Calculated properties

compound  symmetry  system  method  remark  result  experiment
epsilon-In₂S₃  -  -  an independent-particle absorption spectrum (r2SCAN+rVV10, shifted to HSE06's gap)  -  calculated absorption onset relative to the band gap 0.48 eV; birefringence (λ = 589 nm) 0.067; refractive index at a wavelength of 589 nm 3.03  In2S3 (γ, P-3m1): refractive index = 3.06 (300 K, As-doped)
ScAg₂In₄  No. 139  -  r2SCAN meta-GGA  -  volume 22.1 Å³/atom  -
Cs₃(CO₃)F  No. 167  -  r2SCAN meta-GGA  -  bulk modulus B0 24 GPa  -
AgHg2InTe4  I-42m  temperature: 300  HSE06 hybrid DFT  -  largest eigenvalue of the κl tensor at 300 K (HSE06 + BTE) 1.35 W m-1 K-1; direction-averaged LTC in the isotopically pure limit at 300 K (phonon BTE at the HSE06 level) 1.32 W m-1 K-1; τ_4ph⁻¹/τ_tot⁻¹ for heat-carrying phonons at T = 300 K (HSE06, Boltzmann equation) 34.0 %; phonon MFP at 50% of cumulative κL at 300 K from the HSE06 Boltzmann transport equation 85.8 nm; phonon thermal conductivity along a at 300 K from the BTE with HSE06 force constants 1.35 W m-1 K-1; HSE06 phonon thermal conductivity in the b direction at 300 K from Boltzmann transport theory 1.35 W m-1 K-1  -
Ti₆VO₁₂  No. 148  -  r2SCAN meta-GGA  -  maximum magnetic moment on an individual atom 1.70 Bohr magnetons; μ_0M_s 0.31 T; modulus of the electron spin polarization P(EF) 100 %; magnetic energy difference ΔE = E_other − EFM (lowest-energy other order) 69 meV per magnetic atom  -
Mn3Cr2Ge3O12  Ia-3d  -  r2SCAN+U, at 300 K with vibrations  -  mean atomic volume at T = 300 K including lattice vibrations from r2SCAN with a Hubbard U correction 11.08 Å³/atom  volume = 10.80 Å³/atom (293 K, diffraction)
Zr3In  Pm-3m  -  r2SCAN meta-GGA  -  clean-limit coherence length (r2SCAN) 902 nm; defect-free London length λL with the r2SCAN functional 63 nm; λ × mean-squared phonon energy 112.2 meV²; ω_log (r2SCAN) 14.5 meV  -
Mo₂SeS₃  No. 156  -  r2SCAN+rVV10  -  bulk modulus B0 56 GPa  -
Mg₃Te₂Se  No. 36  temperature: 300  Boltzmann equation in r2SCAN+rVV10  -  r2SCAN BTE lattice thermal conductivity at 300 K, averaged over x, y and z 7.68 W m-1 K-1; smallest principal value of the lattice thermal conductivity tensor at 300 K from the Boltzmann transport equation with r²SCAN 6.96 W m-1 K-1; lattice thermal conductivity anisotropy ratio κ_max/κ_min at 300 K (BTE, r2SCAN) 1.26; mean relative spectral width of the phonon modes at 300 K from Boltzmann transport theory at the r²SCAN level 0.83 %; off-diagonal share of the lattice thermal conductivity at 300 K from r2SCAN Boltzmann transport 1.05 %  -
ErThCo  No. 11  -  r2SCAN meta-GGA  -  crystallographic density Dx 10.19 g cm⁻³; DOS at EF 0.61 per eV per atom  -
KPdP  P21/c  -  r2SCAN meta-GGA  -  bulk modulus B0 31 GPa  -
Mn₆FeCo₅  No. 71  -  r2SCAN meta-GGA  -  bulk modulus B0 171 GPa  -
Sc₂Te  No. 62  -  r2SCAN, from the optical spectrum  -  free-carrier plasma energy 1.50 eV  -
Pd₅Ga₂Ge  No. 55  -  r2SCAN meta-GGA  -  volume 14.8 Å³/atom  -
Ni₃Fe₂(SeO₃)₆·2H₂O  No. 2  -  r2SCAN+U  -  maximum magnetic moment on an individual atom 3.95 Bohr magnetons; μ_0M_s 0.00 T; magnetic energy difference ΔE = E_other − EFM (lowest-energy other order) -17 meV per magnetic atom  -
Mg₃ZnSe₄  No. 215  -  r2SCAN+rVV10  -  maximum directional lattice thermal conductivity at 300 K from the Boltzmann transport equation with r2SCAN 15.57 W m-1 K-1  -
KCuSe₂  No. 62  -  rev-vdW-DF2  -  total magnetic moment per atom 0.00 μ_B/atom  -
CuTiO₃  No. 2  -  Boltzmann equation in r2SCAN+U  without scattering by spins  κL,max/κL,min (r2SCAN+U, 300 K) 2.18; lattice thermal conductivity along the least conductive direction at 300 K (r2SCAN+U) 4.65 W m-1 K-1; directionally averaged κL at 300 K (BTE, r2SCAN+U) 8.05 W m-1 K-1  -
La2Rh4Zn3  Cmce  -  r2SCAN meta-GGA  -  bulk modulus B0 116 GPa  -
Y3Au3Sb4  I-43d  -  HSE06 hybrid DFT  -  total magnetic moment per atom 0.00 μ_B/atom  -
stibnite Sb₂S₃  No. 62  -  r2SCAN+rVV10  -  bulk modulus B0 29 GPa  bulk modulus = 27.2 GPa (300 K, synchrotron powder XRD)
Y₃AsSe₂  No. 12  spin-orbit: if heavy  phonons alone in r2SCAN, at 300 K  -  phonon contribution to the electrical resistivity at 300 K 23.77 μΩ cm; electron λ_mfp (300 K, r2SCAN, any SOC correction applied) 7.3 nm  -
Sc₄Se₃S₂  No. 12  -  r2SCAN meta-GGA  -  555 nm reflectivity contrast between light polarizations 1 points  -
Sc₃Si₂  No. 127  -  r2SCAN+rVV10  -  calculated VBM–CBM gap 0.00 eV  -